DFT results

compound & space group & system & lab value & theory & remark & result \\
\hline
eta2-AlCu & - & gallium-for-copper substitution (site 2 of 3), Ga doping level: 10% & - & r2SCAN & - & unit-cell parameter a 11.99 Å; unit-cell parameter b 4.079 Å; unit cell dimension c 6.953 Å; ⟨d⟩ from the doped site to its 11 NNs 2.641 Å; relative change in volume per atom 2.273 % \\
MgAs$_{2}$O$_{6}$ & P$\bar{3}$1m & - & - & HSE06 & - & unit-cell parameter a 4.765 Å; unit cell dimension c 4.551 Å; mass per unit volume 5.014 g/cc; average nearest-neighbor distance ⟨d$_{NN}$⟩ 1.860 Å; minimum nearest-neighbour distance 1.824 Å \\
WRh$_{6}$Sn & P4/mmm & - & - & r2SCAN & - & unit-cell parameter a 3.872 Å; unit cell dimension c 7.783 Å \\
Hf$_{3}$Ti$_{4}$C$_{2}$N$_{5}$ & R3m & - & - & r2SCAN & - & unit-cell parameter a 3.120 Å; unit cell dimension c 53.13 Å \\
La$_{3}$NbO$_{7}$ & Cmcm & - & a = 11.167, b = 7.629, c = 7.753 Å (diffraction, on the paper's own axes) & r2SCAN & - & unit-cell parameter a 11.19 Å; unit-cell parameter b 7.561 Å; unit cell dimension c 7.784 Å \\
ilmenite-type CuVO$_{3}$ & R$\bar{3}$ & yttrium-for-vanadium substitution, site fraction 1/8 & - & r2SCAN & - & unit-cell parameter a 5.032 Å; unit cell dimension c 13.90 Å; ⟨d⟩ from the doped site to its 3 NNs 2.134 Å; relative change in volume per atom 3.064 % \\
Pd$_{2}$Te & I4/mmm & - & - & r2SCAN & - & unit-cell parameter a 3.621 Å; unit cell dimension c 8.184 Å; mass per unit volume 10.53 g/cc; average nearest-neighbor distance ⟨d$_{NN}$⟩ 2.697 Å; minimum nearest-neighbour distance 2.697 Å \\
Co$_{2}$HfSi$_{2}$ & I4/mmm & lithium-for-hafnium substitution, site fraction 1/5 & - & r2SCAN & - & unit-cell parameter a 3.707 Å; unit cell dimension c 9.533 Å; ⟨d⟩ from the doped site to its 16 NNs 2.945 Å; relative change in volume per atom 0.268 % \\
B2 PdAl & Pm$\bar{3}$m & gold-for-palladium substitution, site fraction 1/16 & - & r2SCAN & - & unit-cell parameter a 3.059 Å; ⟨d⟩ from the doped site to its 8 NNs 2.688 Å; relative change in volume per atom 0.713 % \\
Cd$_{2}$HgS$_{3}$ & Imm2 & - & - & r2SCAN & - & unit-cell parameter a 4.178 Å; unit-cell parameter b 12.52 Å; unit cell dimension c 5.895 Å; mass per unit volume 5.620 g/cc; average nearest-neighbor distance ⟨d$_{NN}$⟩ 2.551 Å; average distance between Hg and its 4 nearest neighbours 2.571 Å \\
1T-niobium ditelluride & P$\bar{3}$m1 & lead-for-niobium substitution, Pb doping level: 11.1% & - & r2SCAN+D3(BJ) & doubtful: the cells may differ in a second way, such as a distortion that only some of them made, so their differences needn't come from the stated change & unit-cell parameter a 3.788 Å; unit cell dimension c 6.621 Å; ⟨d⟩ from the doped site to its 6 NNs 2.987 Å; relative change in volume per atom 1.841 % \\
ordered Ge$_{0.9375}$Si$_{0.0625}$ & P1 & - & - & r2SCAN & - & unit-cell parameter a 3.996 Å; unit-cell parameter b 6.907 Å; unit cell dimension c 13.70 Å \\
Ca$_{4}$Au$_{8}$SO$_{15}$ & P1 & - & - & HSE06 & - & unit-cell parameter a 6.629 Å; unit-cell parameter b 6.707 Å; unit cell dimension c 8.663 Å \\
Fe$_{3}$Al$_{2}$Si$_{3}$ & P$\bar{1}$ & antimony-for-aluminum substitution (15-fold site), site fraction 1/8 & - & r2SCAN & doubtful & unit-cell parameter a 4.603 Å; unit-cell parameter b 6.335 Å; unit cell dimension c 7.464 Å; ⟨d⟩ from the doped site to its 15 NNs 2.845 Å; relative change in volume per atom 2.846 % \\
NbMo$_{3}$Al$_{2}$C$_{2}$ & P3m1 & - & - & r2SCAN & - & unit-cell parameter a 3.037 Å; unit cell dimension c 13.57 Å \\
Pb$_{4}$SSe$_{2}$Te & R3m & - & - & HSE06 & - & unit-cell parameter a 4.387 Å; unit cell dimension c 43.00 Å; mass per unit volume 7.970 g/cc; average nearest-neighbor distance ⟨d$_{NN}$⟩ 3.074 Å; minimum nearest-neighbour distance 3.015 Å \\
RuPtZnAl & F$\bar{4}$3m & - & - & r2SCAN & - & unit-cell parameter a 6.011 Å \\
TaPd2 & Immm & Pt substituting for Pd, 1 in 18 & - & r2SCAN & - & unit-cell parameter a 2.878 Å; unit-cell parameter b 3.840 Å; unit cell dimension c 8.444 Å; ⟨d⟩ from the doped site to its 12 NNs 2.807 Å; relative change in volume per atom 0.123 % \\
WMn$_{2}$Si & P4/mmm & arsenic-for-silicon substitution, site fraction 1/8 & - & r2SCAN & - & unit-cell parameter a 4.040 Å; unit cell dimension c 2.941 Å; ⟨d⟩ from the doped site to its 8 NNs 2.505 Å; relative change in volume per atom 0.462 % \\
ordered CoAs$_{0.25}$Sb$_{0.75}$ & Pmm2 & - & - & r2SCAN & - & unit-cell parameter a 3.768 Å; unit-cell parameter b 5.126 Å; unit cell dimension c 6.538 Å \\
InBiS & - & tellurium-for-sulfur substitution in a sheet, site fraction 1/12 & - & r2SCAN & - & unit-cell parameter a 4.097 Å; unit-cell parameter b 7.992 Å; thickness d from the bottommost to the topmost atom 3.664 Å; ⟨d⟩ from the doped site to its 3 NNs 2.886 Å; change in the in-plane area per atom 0.816 % \\
AgPd$_{2}$Bi & P4/mmm & - & - & r2SCAN & - & unit-cell parameter a 3.481 Å; unit cell dimension c 6.083 Å; mass per unit volume 11.93 g/cc; average nearest-neighbor distance ⟨d$_{NN}$⟩ 2.876 Å; average distance between Ag and its 14 nearest neighbours 3.062 Å \\
RbLaMo$_{2}$O$_{8}$ & P4/nnc & - & - & r2SCAN & - & unit-cell parameter a 6.376 Å; unit cell dimension c 9.696 Å \\
Sc$_{4}$Pt$_{2}$Zn & R$\bar{3}$m & - & - & r2SCAN & - & unit-cell parameter a 4.618 Å; unit cell dimension c 22.36 Å \\
Sc$_{4}$Zn & I4/mmm & gallium-for-zinc substitution, site fraction 1/5 & - & r2SCAN & - & unit-cell parameter a 3.274 Å; unit cell dimension c 21.09 Å; ⟨d⟩ from the doped site to its 8 NNs 2.882 Å; relative change in volume per atom -0.017 % \\
SrBi$_{2}$O$_{4}$ & C2/m & potassium-for-strontium substitution, site fraction 1/4 & - & r2SCAN+D3(BJ) & - & unit-cell parameter a 19.14 Å; unit-cell parameter b 4.331 Å; unit cell dimension c 5.915 Å; ⟨d⟩ from the doped site to its 7 NNs 2.807 Å; relative change in volume per atom -2.522 % \\
ordered BaMg$_{0.75}$Zn$_{0.25}$ & P4/mmm & - & - & r2SCAN & - & unit-cell parameter a 4.250 Å; unit cell dimension c 17.58 Å \\
NaBrF$_{2}$ & P6$_{3}$/mmc & - & - & r2SCAN & - & unit-cell parameter a 3.738 Å; unit cell dimension c 11.81 Å \\
monoclinic aluminium niobate & - & - & a = 12.156, b = 3.735, c = 6.489 Å (X-ray powder diffraction, on the paper's own axes) & r2SCAN & - & unit-cell parameter a 12.13 Å; unit-cell parameter b 3.764 Å; unit cell dimension c 6.481 Å; angle β between the conventional lattice vectors a and c 107.8 ° \\
Nb$_{2}$CN & P3m1 & tungsten-for-niobium substitution (site 3 of 4), W doping level: 6.25% & - & r2SCAN & - & unit-cell parameter a 3.107 Å; unit cell dimension c 10.66 Å; ⟨d⟩ from the doped site to its 6 NNs 2.222 Å; relative change in volume per atom -0.648 % \\
WAl5 & P6322 & Zn substituting for W, 1 in 8 & - & r2SCAN & - & unit-cell parameter a 4.864 Å; unit cell dimension c 8.906 Å; ⟨d⟩ from the doped site to its 12 NNs 2.822 Å; relative change in volume per atom 0.641 % \\
HgZn$_{2}$S$_{2}$Te & P3m1 & antimony-for-tellurium substitution (next to 4 Zn), site fraction 1/8 & - & r2SCAN & - & unit-cell parameter a 4.060 Å; unit cell dimension c 20.50 Å; ⟨d⟩ from the doped site to its 4 NNs 2.551 Å; relative change in volume per atom -0.298 % \\